[r²SCAN] Ba2W2N5 [C2/m]: G = 52 GPa, Young's modulus E = 133 GPa
[r²SCAN+rVV10] Mg2HgCdSe4 [I-42m] (remark: no self-trapped carrier was found): hole self-trapping energy = 0.00 eV
[r²SCAN+U] Cs3Fe2F9 [P63/mmc]: mean atomic volume = 18.4 Å³ per atom [expt.: volume = 18.45 Å³/atom (diffraction)]
[r²SCAN] MnFeCo6 [Amm2], point defect O(i): E_bind (single O interstitial) = 0.49 eV, relaxation volume Ω_rel of an interstitial oxygen atom = 9.9 Å³, change in total magnetic moment of the cell on adding one O atom = 0.21 Bohr magnetons